Hf4SeS3Te4 (P3m1, #156), 2D sheet, layer count 2
functional: r²SCAN+rVV10
N(E) within ~0.2 eV of E_F: 0.130 states/eV per atom

Na8Li4Mn2BrCl15 (P-4m2, #115)
functional: PBE
a: 7.882 Å
unit-cell parameter c: 11.08 Å

copper gallium telluride (CuGaTe2) (R3m, #160), lead substitutional on copper, 1-in-7 replacement
functional: r2SCAN
N(E) within ~0.4 eV of E_F: 0.225 states/eV per atom

FeCo2Ni (I-4m2), (100) surface, 3.5 Å film
functional: PBEsol
average nearest-neighbour interatomic distance: 2.353 Å
film thickness measured between the outermost atomic centers: 1.930 Å
shortest interatomic distance: 2.342 Å

Na6ZnS4 (P63mc)
functional: LDA
remark: doubtful: it includes the strain energy of another functional's geometry
E_f: -1.13 eV/atom

In4TeSe2S (P3m1, #156), aluminum substitutional on indium (site 1 of 4), 1-in-16 replacement
functional: PBE+D3(BJ)
a: 4.041 Å
unit-cell parameter c: 16.68 Å
mean dopant–neighbour distance over the 4 closest atoms: 2.525 Å
relative change in volume per atom: -1.012 %

Pb2SnSe3 (P-3m1, #164)
functional: HSE06
calculated widest gap in the density of states around E_F: 0.412 eV
calculated highest occupied to lowest unoccupied eigenvalue gap: 0.412 eV
measured: Pb2SnSe3 (alloy, Fm-3m): band gap 0.1 eV (film, doped, 2 K, infrared Landau-level magneto-spectroscopy)

boron nitride (BN) (Fmm2, #42), neutral hydrogen at an interstitial site, 24-atom supercell, B-rich conditions
functional: rev-vdW-DF2
ΔE_f: 3.15 eV

(1 0 0)-oriented CoAuSi2 surface (Pmn2_1, #31), film thickness 3.5 Å
functional: PBEsol
E_vac − E_F: 4.84 eV

GaAlSb2 (Cm), Si substituting for Sb (site 1 of 8), 12.5% Si
functional: r2SCAN
calculated widest gap in the density of states around E_F: 0.896 eV
calculated highest occupied to lowest unoccupied eigenvalue gap: 0.000 eV

InGaAl2O6 (R3, #146), magnesium substitutional on aluminum (site 2 of 2), 1-in-8 replacement
functional: LDA
remark: doubtful: it includes the strain energy of another functional's geometry
substitutional energy: 3.65 eV

rubidium bromide (RbBr), film with its surfaces parallel to the (001) planes, t ≈ 10 Å, outermost Rb atoms replaced with K
functional: HSE06
EA: 1.49 eV